First-principles data

Calculations on TiSiC2 (space group R3m, rhombohedral) with MACE-MPA-0 (machine-learned potential) yield a mean atomic volume of 11.8 Å3/atom.
Calculations on In4TeSe2S (space group Fmm2, orthorhombic) with DFT-PBE yield a calculated bandgap of 0.00 eV.
With SevenNet-0 (machine-learned potential), we obtain for LiTe2O6 (space group Fd-3m, cubic) a lowest zone-centre optic mode frequency (negative when imaginary) of -232.7 cm-1.
Calculations on Pd3Cu3Sn2 (space group R-3m, rhombohedral) with DFT-PBEsol yield a density of electronic states g(E) within roughly 0.2 eV on either side of the Fermi level of 0.311 states/eV per atom.
Calculations on CaZn2Sb2 (space group P-3m1, trigonal) (at 4 GPa) with DFT-PBE yield a density of electronic states g(E) within roughly 0.2 eV on either side of the Fermi level of 0.043 states/eV per atom.
Calculations on CdIn2GeO6 (space group P-6m2, hexagonal) with DFT (LDA) yield a mean atomic volume of 12.7 Å3/atom.
Calculations on HfFe2 (space group Fd-3m, cubic) with SevenNet-l3i5 (machine-learned potential) yield a mean atomic volume of 14.2 Å3/atom.
With Stillinger-Weber (force field), we obtain for a free-standing 2D crystal of WS2 (+0.8% biaxial strain in its plane) (remark: without LO-TO splitting) a highest phonon wavenumber at q = 0 (without LO–TO splitting) of 487 cm-1.
Calculations on CuSbS2 (space group Pnma, orthorhombic) (+1% uniaxial strain along [001]) with GLLB-SC yield a calculated direct gap E_g,dir of 2.066 eV. Measurements on unstrained CuSbS2 (Pnma) find a smallest direct gap of 1.45 eV (powder, diffuse reflectance).
With PET-MAD-S 1.6 (machine-learned potential), we obtain for TaNbCN (space group P3m1, trigonal) a mean atomic volume of 13.6 Å3/atom.
Calculations on thortveitite-type In2Ge2O7 (space group C2/m) (at 10 GPa) with DFT-PBEsol yield a calculated direct gap E_g,dir of 2.206 eV. Measurements on In2Ge2O7 (C2/m) at ambient pressure find a band gap of 4.43 eV.
Calculations on CdZnSSe (space group P3m1, trigonal) with DFT-PBEsol yield a mean atomic volume of 23.5 Å3/atom.
Calculations on TaTi4C5 (space group R-3m, rhombohedral) (-1.5% biaxial strain in the (0001) plane) with GFN1-xTB (tight binding) yield a mean atomic volume of 9.2 Å3/atom.
Calculations on C54 TiSi2 (space group Fddd) (-2.4% biaxial strain in the (001) plane) with DFT-PBE yield a calculated bandgap of 0.00 eV. When unstrained TiSi2 (face-centred orthorhombic, Fddd) is measured, the band gap is 0 eV (a metal, no gap).
Calculations on AlTaO4 (space group P-4m2, tetragonal) (at 16 GPa) with AM05 (remark: doubtful) yield an average electron effective mass of 0.81 m₀.
Calculations on TaGeSi (space group Fdd2, orthorhombic) with DFT-r2SCAN yield a calculated density of 10.09 g/cm3, an average nearest-neighbor distance of 2.560 Å, an a-axis lattice constant of 4.865 Å, a b-axis lattice constant of 8.671 Å, a cell parameter along the c axis of 8.788 Å and an average Ta-site bond length (10 nearest neighbors) of 2.776 Å.
Calculations on Mo3ReS5Se3 (space group P3m1, trigonal) (-1.2% uniaxial strain along [11-20]) with r2SCAN+D3(BJ) yield a mean atomic volume of 18.5 Å3/atom.
With PET-OMat-S (machine-learned potential), we obtain for ScAuP (space group P-62m) a lowest zone-centre optic mode frequency (negative when imaginary) of 41.43 cm-1.
With PET-OMAD-S+D3(BJ) (machine-learned potential), we obtain for Li2GaAlO4 (space group C2/m, monoclinic) (+3% biaxial strain in the (010) plane, other dimensions held) an elastic strain energy of 14.86 meV per atom and an average of the two in-plane principal stresses (tension taken as positive) of 9.096 GPa.
With DFT-PBEsol, we obtain for Fe3Co2Ni (space group P-3m1) (on the lattice of Fe3Co2Pd) an average nearest-neighbor distance of 2.478 Å and an average Ni-site bond length (14 nearest neighbors) of 2.657 Å.
Calculations on ZrMoP (space group P-62m, hexagonal) (-1.6% biaxial strain in the (0001) plane) with DFT-PBEsol yield a strain perpendicular to the (0001) plane of 1.331 %.
Calculations on Sc2InHf2N5 (space group R-3m, rhombohedral) (-2% uniaxial strain along [11-20]) with MACE-MPA-0 (machine-learned potential) yield a mean atomic volume of 13.4 Å3/atom.
Calculations on M'-type YTaO4 with DFT-PBE yield a calculated bandgap of 4.03 eV. As measured, it has an optical gap of 5.1 eV (at an unstated temperature, from absorption and luminescence, on a powder).
With GFN1-xTB (tight binding), we obtain for Bi2Te3 (space group R-3m) (+2.4% biaxial strain in the (0001) plane) (remark: without LO-TO splitting) a highest phonon wavenumber at q = 0 (without LO–TO splitting) of 169 cm-1. As measured, unstrained Bi2Te3 (R-3m) has a highest zone-centre phonon of 134 cm⁻¹ (single crystal, 298 K, A1g Raman mode, bulk, Raman spectroscopy).